Computed values

ordered W0.5Mo0.5S1.5Se0.5 in R3m, #160, +1.5% (0001) biaxial strain / rev-vdW-DF2 / ε_zz (z normal to the (0001) plane) -0.910 %
Fe5ZnO8 in F-43m / WC / DOS within ~0.4 eV of E_F 0.444 states/eV per atom / spin polarization near the Fermi level -47.87 % / highest spin moment of any atom 3.631 μ_B
ordered Mg0.5Cd0.5SnO3 in R3, #146 / PBE / calculated energy band gap 1.63 eV
LuH2 in Fm-3m, #225, keeping the LaH2 lattice / PET-OMat-S (machine-learned potential) / Hill shear modulus 29.39 GPa / Young's modulus (Voigt–Reuss–Hill average) 57.68 GPa / single-crystal elastic constant C11 56.20 GPa / single-crystal elastic constant C12 -0.30 GPa / single-crystal elastic constant C44 30.18 GPa / isotropic Poisson ratio (VRH) -0.019
Cd3MgZn2O6 in P31m, -0.5% uniaxial strain along [11-20] / PBEsol / lowest zone-center optical phonon frequency (negative if imaginary) 68.15 cm^-1
NiCrO4 in Cmcm, #63, -0.8% (001) biaxial strain / LDA / atomic volume 10.4 Å3/atom; vs measured: unstrained NiCrO4 (Cmcm): volume 11.57 Å³/atom (diffraction)
ordered Ge0.2Si0.8C in Imm2, #44 / r²SCAN / mass density 3.827 g/cm^3 / mean NN distance 1.889 Å / lattice parameter along the a axis 3.109 Å / b-axis length 15.55 Å / length of lattice vector c 4.396 Å / ⟨d⟩ from the Ge site to its 4 NNs 1.964 Å
Cu3TaAs2I2 in Cmm2, +1.5% biaxial strain in the (010) plane / r²SCAN / directional harmonic mean hole mass ⟨1/m_h*⟩⁻¹ 0.445 m_e